Calculated properties

r2SCAN run on InGaAs2O8 (P-1, No. 2) finished: volumetric mass density = 6.314 g/cm^3, average nearest-neighbor distance = 1.854 Å, unit cell dimension a = 4.548 Å, lattice parameter b = 5.322 Å, lattice parameter c = 5.401 Å, mean As-site bond distance (CN = 6) = 1.849 Å
r2SCAN run on Zn4TeSe3 (Pm-3m, No. 221) finished: volumetric mass density = 6.484 g/cm^3, average nearest-neighbor distance = 2.716 Å, unit cell dimension a = 5.433 Å, mean Zn-site bond distance (CN = 6) = 2.716 Å
PBEsol run on aluminium niobate (AlNbO4) (C2/c, No. 15) finished: volumetric mass density = 5.321 g/cm^3, average nearest-neighbor distance = 1.822 Å, unit cell dimension a = 6.721 Å, lattice parameter b = 10.14 Å, lattice parameter c = 4.757 Å, lattice parameter β (conventional cell) = 134.9 degrees
r2SCAN run on SrAgZn2Sn (Imm2, No. 44) finished: volumetric mass density = 6.535 g/cm^3, average nearest-neighbor distance = 2.788 Å, unit cell dimension a = 4.379 Å, lattice parameter b = 4.454 Å, lattice parameter c = 11.59 Å, mean Ag-site bond distance (CN = 5) = 2.731 Å
r2SCAN run on Mo2Si3C5 (R3m, No. 160) finished: volumetric mass density = 4.950 g/cm^3, average nearest-neighbor distance = 1.924 Å, unit cell dimension a = 3.108 Å, lattice parameter c = 40.44 Å, mean Mo-site bond distance (CN = 4) = 2.029 Å
HSE06+D3 run on zirconium(IV) chloride (ZrCl4) (I-42m, No. 121) finished: volumetric mass density = 2.209 g/cm^3, average nearest-neighbor distance = 2.317 Å, unit cell dimension a = 5.645 Å, lattice parameter c = 11.00 Å, mean Zr-site bond distance (CN = 4) = 2.317 Å; vs expt.: ZrCl4 (monoclinic, P2/c): density = 2.803 g/cm³ (288 K)
r2SCAN run on PbFCl-type lanthanum fluoride selenide finished: volumetric mass density = 6.369 g/cm^3, average nearest-neighbor distance = 2.760 Å, unit cell dimension a = 4.153 Å, lattice parameter c = 7.163 Å, mean Se-site bond distance (CN = 13) = 3.309 Å; vs expt.: a = 4.138, c = 7.152 Å (X-ray diffraction)
r2SCAN run on Pt4Ge4Te3S (R3) finished: volumetric mass density = 10.29 g/cm^3, average nearest-neighbor distance = 2.522 Å, unit cell dimension a = 8.745 Å, lattice parameter c = 10.87 Å, mean interatomic distance between tellurium and its 4 nearest neighbouring atoms = 2.660 Å, mean interatomic distance between sulfur and its 4 nearest neighbouring atoms = 2.571 Å
r2SCAN run on SiGe2 (Pnnm, No. 58) finished: volumetric mass density = 5.297 g/cm^3, average nearest-neighbor distance = 2.499 Å, unit cell dimension a = 5.734 Å, lattice parameter b = 6.411 Å, lattice parameter c = 2.957 Å, mean Si-site bond distance (CN = 6) = 2.574 Å
HSE06 run on Na2CuAsS4 (I-42m, No. 121) finished: volumetric mass density = 2.804 g/cm^3, average nearest-neighbor distance = 2.341 Å, unit cell dimension a = 5.387 Å, lattice parameter c = 12.76 Å, mean As-site bond distance (CN = 4) = 2.183 Å
r2SCAN run on TiCoMo (Imma, No. 74) finished: volumetric mass density = 7.826 g/cm^3, average nearest-neighbor distance = 2.610 Å, unit cell dimension a = 4.921 Å, lattice parameter b = 4.987 Å, lattice parameter c = 7.012 Å, mean Co-site bond distance (CN = 6) = 2.483 Å
r2SCAN run on Y3HfO (Pm-3m, No. 221) finished: volumetric mass density = 6.813 g/cm^3, average nearest-neighbor distance = 2.613 Å, unit cell dimension a = 4.826 Å, mean Hf-site bond distance (CN = 12) = 3.413 Å
r2SCAN run on InBSb2 (R3m, No. 160) finished: volumetric mass density = 6.119 g/cm^3, average nearest-neighbor distance = 2.539 Å, unit cell dimension a = 3.695 Å, lattice parameter c = 50.82 Å, mean B-site bond distance (CN = 4) = 2.268 Å
r2SCAN run on Hf3Ni2Cu (P4/mmm, No. 123) finished: volumetric mass density = 12.34 g/cm^3, average nearest-neighbor distance = 2.741 Å, unit cell dimension a = 3.187 Å, lattice parameter c = 9.492 Å, mean Ni-site bond distance (CN = 8) = 2.738 Å
r2SCAN run on SrMgAl (P4/nmm, No. 129) finished: volumetric mass density = 2.603 g/cm^3, average nearest-neighbor distance = 3.103 Å, unit cell dimension a = 4.733 Å, lattice parameter c = 7.913 Å, mean Al-site bond distance (CN = 4) = 2.914 Å
r2SCAN run on RbVCl3 (P63/mmc, No. 194) (remark: not the ground state; doubtful: the run may have ended in a false, metastable or unconverged electronic or spin state) finished: volumetric mass density = 3.210 g/cm^3, average nearest-neighbor distance = 2.675 Å, unit cell dimension a = 7.123 Å, lattice parameter c = 5.716 Å, mean interatomic distance between chlorine and its 2 nearest neighbouring atoms = 2.454 Å; vs expt.: a = 7.051, c = 5.985 Å (diffraction)
r2SCAN run on Ga5N4Sb (R3m, No. 160) finished: volumetric mass density = 5.969 g/cm^3, average nearest-neighbor distance = 2.024 Å, unit cell dimension a = 3.173 Å, lattice parameter c = 50.38 Å, mean Sb-site bond distance (CN = 4) = 3.055 Å
r2SCAN run on CuSnAsSb (R3m, No. 160) finished: volumetric mass density = 5.956 g/cm^3, average nearest-neighbor distance = 2.522 Å, unit cell dimension a = 4.152 Å, lattice parameter c = 21.23 Å, mean Cu-site bond distance (CN = 4) = 2.480 Å
r2SCAN run on Cu2CdSiSe2Te2 (C2, No. 5) finished: volumetric mass density = 5.629 g/cm^3, average nearest-neighbor distance = 2.448 Å, unit cell dimension a = 12.72 Å, lattice parameter b = 5.951 Å, lattice parameter c = 5.930 Å, lattice parameter β (conventional cell) = 116.5 degrees
HSE06 run on ZrMnCoGe (F-43m, No. 216), +1.5% (001) biaxial strain finished: volumetric mass density = 8.424 g/cm^3, average nearest-neighbor distance = 2.610 Å, shortest Zr–neighbor distance in the first coordination shell = 2.610 Å, longest Zr bond length in the first coordination shell = 2.610 Å, ε_zz (z normal to the (001) plane) = -0.916 %
HSE06 run on Mg4ZnS3Se2 (Cm, No. 8) finished: volumetric mass density = 2.946 g/cm^3, average nearest-neighbor distance = 2.440 Å, unit cell dimension a = 13.45 Å, lattice parameter b = 4.042 Å, lattice parameter c = 9.955 Å, lattice parameter β (conventional cell) = 119.8 degrees
r2SCAN run on magnesium metasilicate (MgSiO3) (Ibam, No. 72) finished: volumetric mass density = 2.389 g/cm^3, average nearest-neighbor distance = 1.682 Å, unit cell dimension a = 9.487 Å, lattice parameter b = 10.76 Å, lattice parameter c = 5.468 Å, mean interatomic distance between magnesium and its 4 nearest neighbouring atoms = 1.934 Å; vs expt.: MgSiO3 (enstatite, Pbca): density = 3190 kg/m³
r2SCAN run on LiInCu4 (F-43m, No. 216) finished: volumetric mass density = 7.510 g/cm^3, average nearest-neighbor distance = 2.586 Å, unit cell dimension a = 6.928 Å, mean In-site bond distance (CN = 16) = 2.905 Å
r2SCAN run on SnPbGe10 (Cm, No. 8) finished: volumetric mass density = 5.757 g/cm^3, average nearest-neighbor distance = 2.493 Å, unit cell dimension a = 21.62 Å, lattice parameter b = 4.145 Å, lattice parameter c = 7.180 Å, lattice parameter β (conventional cell) = 109.4 degrees